DFT results

When Ta2VCo6Ni3 (R3m) is calculated with PBEsol, the cell volume per atom is 11.3 Å³/atom.

We ran PET-OMAD-S (machine-learned potential) on Sb4Sn7Ge (P2) and found that its cell volume per atom is 26.6 Å³/atom.

We ran PBE on AlInN$_{3}$Sc (Cc, monoclinic) and found that its cell volume per atom is 13.6 Å³/atom.

We ran MACE-MPA-0 (machine-learned potential) on TaTi (Cmmm, orthorhombic) and found that its cell volume per atom is 17.5 Å³/atom.

When 1T-PtSe2 (P-3m1) is calculated with PBE+D3(BJ), the cell volume per atom is 19.7 Å³/atom. As measured, it has a volume of 20.18 Å³/atom (diffraction).

When CaH$_{9}$Mg$_{2}$Ni$_{3}$ (P$\bar{3}$m1, trigonal) is calculated with PBEsol, the cell volume per atom is 7.6 Å³/atom.

When CdLi (Fd$\bar{3}$m, cubic) is calculated with LDA, the cell volume per atom is 17.0 Å³/atom.

When ordered Zn$_{0.25}$Cd$_{0.75}$O (Pm$\bar{3}$m, cubic) is calculated with SevenNet-l3i5 (machine-learned potential), the cell volume per atom is 13.0 Å³/atom.